Computed values

According to rMS-RPBEl, a neutral Cu vacancy (site 3 of 5) in Cu14InGa [P4/mmm] (32-atom cell) has a density of states N(E) averaged over approximately E_F ± 0.4 eV of 0.304 states/eV per atom.
At the rVV10 level, a neutral Pt vacancy (next to 3 Se and 3 Te) in PtSeTe [P-3m1] (36-atom cell) shows a density of states N(E) averaged over approximately E_F ± 0.4 eV of 0.423 states/eV per atom.
According to optPBE-vdW, trigonal Sr₃Ag₂Zn₂P₄ [#164] has a density of states N(E) averaged over approximately E_F ± 0.4 eV of 0.121 states/eV per atom.
According to DFT-r2SCAN, Cr substituting for Ti in TiS [P63/mmc] (1 in 18) (remark: doubtful: the cells may be in different spin or electronic states, so their differences needn't come from the stated change) has a density of states N(E) averaged over approximately E_F ± 0.4 eV of 0.594 states/eV per atom.
At the rVV10 level, rhombohedral FePbO₃ [#148] shows a density of states N(E) averaged over approximately E_F ± 0.4 eV of 0.525 states/eV per atom, a degree of spin polarisation around E_F of -97.34 % and a max. atomic spin moment m_s of 1.567 Bohr magnetons. Experimentally, FePbO3 (charge-ordered orthorhombic perovskite superstructure, Cmcm) has an ordered moment of 3.8 μB (for Fe, 2 K, neutron powder diffraction).
At the DFT-HSE06 level, W3Si5C8 [Cm] shows a density of states N(E) averaged over approximately E_F ± 0.4 eV of 0.149 states/eV per atom.
According to PBEsol+SOC, monoclinic Ca₂Cr₃O₈ [#12] has a density of states N(E) averaged over approximately E_F ± 0.4 eV of 0.446 states/eV per atom, a max. atomic spin moment m_s of 2.082 Bohr magnetons and a highest atom-resolved orbital moment m_L in absolute value of 0.046 Bohr magnetons.
At the DFT-r2SCAN level, Ir_Co (8-fold site) in tetragonal Co₄Ga₃Ge [#123] (1 in 16) shows a density of states N(E) averaged over approximately E_F ± 0.4 eV of 0.388 states/eV per atom, a net spin magnetic moment per cell of 8.733 Bohr magnetons and a max. atomic spin moment m_s of 0.847 Bohr magnetons.
According to TM, Pb_Mg in cubic Sr₂MgAg [#225] (1 in 8) has a density of states N(E) averaged over approximately E_F ± 0.4 eV of 0.798 states/eV per atom.
According to DFT-PBEsol, neutral v_Ge (site 3 of 3) in tetragonal La₂Rh₃ZnGe₄ [#115] (30-atom cell) has a density of states N(E) averaged over approximately E_F ± 0.4 eV of 0.612 states/eV per atom.
According to DFT-HSE06, Ir_Rh in cubic RhInBi [#216] (1 in 8) has a density of states N(E) averaged over approximately E_F ± 0.4 eV of 0.350 states/eV per atom.
According to DFT-HSE06, hexagonal Ta₂NbN₃ [#194] has a density of states N(E) averaged over approximately E_F ± 0.4 eV of 0.198 states/eV per atom.
At the DFT-PBEsol level, As_Ge (4-fold site) in orthorhombic Ca₂CuZn₄Ge₃ [#21] (1 in 9) shows a density of states N(E) averaged over approximately E_F ± 0.4 eV of 0.262 states/eV per atom.
At the optPBE-vdW level, Co4Ga [I4/m] shows a density of states N(E) averaged over approximately E_F ± 0.4 eV of 1.296 states/eV per atom, a degree of spin polarisation around E_F of -60.90 % and a max. atomic spin moment m_s of 1.368 Bohr magnetons.
At the optB88-vdW level, neutral v_Pd in tetragonal PtPdSi [#129] (24-atom cell) shows a density of states N(E) averaged over approximately E_F ± 0.4 eV of 0.225 states/eV per atom.
At the DFT-PBEsol level, tetragonal Sr₄Ru₂CoNiSi₄ [#121] shows a density of states N(E) averaged over approximately E_F ± 0.4 eV of 0.582 states/eV per atom, a G_Hill of 30.24 GPa, a Hill-averaged Young's modulus of 71.17 GPa, a highest Gamma-point phonon wavenumber of the calculated cell of 420.2 cm^-1, a ΔE_mix vs. P-4m2 Sr₂RuCoSi₂ and P-4m2 Sr₂RuNiSi₂ of -0.924 meV per atom and a Hill-averaged Poisson ratio of 0.177.
At the DFT-HSE06 level, neutral v_Ag in tetragonal Pd₆NiAg [#123] (32-atom cell) shows a density of states N(E) averaged over approximately E_F ± 0.4 eV of 0.461 states/eV per atom, a degree of spin polarisation around E_F of -53.18 %, a net spin magnetic moment per cell of 13.43 Bohr magnetons and a max. atomic spin moment m_s of 1.495 Bohr magnetons.
According to r2SCAN+rVV10, F substituting for O (3-fold site) in MgRh2BiO6 [R3] (1 in 24) has a density of states N(E) averaged over approximately E_F ± 0.4 eV of 0.267 states/eV per atom.
According to vdW-DF3-opt1, hexagonal CaZnGe [#194] has a density of states N(E) averaged over approximately E_F ± 0.4 eV of 0.215 states/eV per atom.
According to DFT (LDA), D019 Ti3Sn [P63/mmc] has a density of states N(E) averaged over approximately E_F ± 0.4 eV of 1.192 states/eV per atom.
At the r2SCAN+SOC level, a neutral Zr vacancy in HfZr2 [P6/mmm] (36-atom cell) shows a density of states N(E) averaged over approximately E_F ± 0.4 eV of 0.959 states/eV per atom.
According to TM, neutral v_Se (site 3 of 4) in trigonal Hf₃Se₄Te₂ [#156] (36-atom cell) has a density of states N(E) averaged over approximately E_F ± 0.4 eV of 0.310 states/eV per atom.
At the r2SCAN+D3(BJ) level, As_Cu in L12 PdCu₃ [#221] (8.33% As) shows a density of states N(E) averaged over approximately E_F ± 0.4 eV of 0.256 states/eV per atom.
At the OFR2 level, orthorhombic Sr₂AgGa [#38] shows a density of states N(E) averaged over approximately E_F ± 0.4 eV of 0.796 states/eV per atom.
At the DFT (LDA) level, neutral Siᵢ in tetragonal HfCoSi [#129] (24-atom cell) shows a density of states N(E) averaged over approximately E_F ± 0.4 eV of 0.581 states/eV per atom.
According to DFT-r2SCAN, Ti13Co2 [P-1] has a density of states N(E) averaged over approximately E_F ± 0.4 eV of 1.154 states/eV per atom.
At the r2SCAN-L level, hexagonal CaPd₄Ga₆ [#187] shows a density of states N(E) averaged over approximately E_F ± 0.4 eV of 0.354 states/eV per atom.
At the DFT-PBEsol level, F_N (next to 3 Hf, 2 Ti and 1 Zr) in triclinic Hf₅ZrTi₂N₄ [#1] (1 in 12) shows a density of states N(E) averaged over approximately E_F ± 0.4 eV of 0.485 states/eV per atom.
According to MS1, Pt_Pd (site 1 of 5) in tetragonal NbPd₁₄Ag [#123] (1 in 28) has a density of states N(E) averaged over approximately E_F ± 0.4 eV of 1.067 states/eV per atom.
At the DFT-HSE06 level, Si substituting for Ge (next to 3 Cu and 6 Sc) in ScCuGe [P31m] (1 in 9) shows a density of states N(E) averaged over approximately E_F ± 0.4 eV of 0.122 states/eV per atom.
At the DFT-r2SCAN level, a neutral Ni-on-Ti antisite in TiNiSi4 [C2/m] (36-atom cell) shows a density of states N(E) averaged over approximately E_F ± 0.4 eV of 0.331 states/eV per atom.
According to DFT-r2SCAN, a neutral Cu-on-Ga antisite in CuGaSn2O6 [R3] (40-atom cell) (remark: doubtful: a missing or small moment may come from starting with too little spin, or none) has a density of states N(E) averaged over approximately E_F ± 0.4 eV of 0.678 states/eV per atom.